HSE06 + SOC gives negative charge carriers (e⁻) in AlLa3O6 (No. 36) a Seebeck coefficient at 300 K and a carrier concentration of 1e+18 cm⁻³ of -542 μV/K, a Seebeck coefficient at 300 K and a carrier concentration of 1e+19 cm⁻³ of -348 μV/K, a Seebeck coefficient at 300 K and a carrier concentration of 1e+20 cm⁻³ of -189 μV/K and a Seebeck coefficient at 300 K and a carrier concentration of 1e+21 cm⁻³ of -94 μV/K.
r²SCAN gives Al2RuTi (No. 216) an average ħω_LO of 34 meV.
HSE06 + SOC predicts that positive charge carriers (holes) in Ruddlesden–Popper antiperovskite Li7O2Br3 has a Seebeck coefficient at 900 K and a carrier concentration of 1e+18 cm⁻³ of 838 μV/K, a Seebeck coefficient at 900 K and a carrier concentration of 1e+19 cm⁻³ of 640 μV/K, a Seebeck coefficient at 900 K and a carrier concentration of 1e+20 cm⁻³ of 442 μV/K and a Seebeck coefficient at 900 K and a carrier concentration of 1e+21 cm⁻³ of 248 μV/K.
r²SCAN predicts that Mg2ZnO3 (Cmc21) has an electronic contribution to the dielectric constant of 3.17, an ionic contribution to the dielectric constant of 3.37, an index of refraction (n) of 1.78, a linear birefringence of 0.024, a reflectivity below the band gap of 0.079 and an electronic part of the polarisability (αel) of 7.10 Å³ per formula unit.
r²SCAN predicts that scheelite-type yttrium vanadate (No. 88) has a cell volume per atom of 11.8 Å³ per atom. When YVO4 (I41/amd) is measured, the volume is 13.28 Å³/atom (diffraction).
HSE06 + SOC predicts that negative charge carriers (e⁻) in molybdic anhydride (MoO3) (No. 7) has a peak τ-scaled power factor σS²/τ at 300 K of 7.8 ×10¹⁰ W/(m K² s), a peak τ-scaled power factor σS²/τ at 600 K of 15 ×10¹⁰ W/(m K² s) and a peak τ-scaled power factor σS²/τ at 900 K of 20 ×10¹⁰ W/(m K² s).
r2SCAN+rVV10 gives cinnabar-type mercury(II) selenide (No. 154) (at 300 K) a third-order anharmonic force in classically sampled thermal configurations as a percent of the harmonic force of 21, a percentage share of four-phonon interactions in the scattering of heat-conducting phonons of 25 and a wave-like tunneling share of κL in percent of 15.
r2SCAN+U gives CoGeB2O6 (No. 148) an average phonon frequency of the Co atoms of 203 cm^-1, an average phonon frequency of the Ge atoms of 282 cm^-1, an average phonon frequency of the B atoms of 906 cm^-1 and an average phonon frequency of the O atoms of 557 cm^-1.